Computed values

tetragonal NiWO4 (I41/a, No. 88) by r2SCAN+U → average volume per atom 11 Å3/atom [experimental value: NiWO4 (P2/c): volume 10.65 Å³/atom (diffraction)]